Simulation summary

When AsCl$_4$Cu (C2/m, #12) is calculated with LDA (remark: doubtful: the gap is so narrow that the bands may be inverted), the electron effective mass m* is 0.68 m₀. We ran LDA on Ni (Fm-3m) and found that its net magnetization is 0.6 μB/atom. In the lab, Ni (Fm-3m) shows a saturation moment per atom of 0.604 μB (fcc). We ran PBEsol on BaSrZr$_2$S$_6$ (barium strontium zirconium sulfide) (P-6m2, #187) and found that its density is 4.152 g/cc, its ⟨d$_{NN}$⟩ is 2.702 Å, its unit-cell parameter a is 6.717 Å, its cell length c is 6.139 Å and its ⟨d$_{NN}$⟩ (Zr site, 6-fold coordination) is 2.538 Å. When SiC (Imm2) is calculated with Tersoff (force field) (remark: doubtful: it relaxed to a cell whose proportions differ from the given one's by over 8%), the average volume per atom is 10 Å³/atom. In experiments on SiC (24-layer polytype, R3m), the volume is 10.37 Å³/atom (diffraction).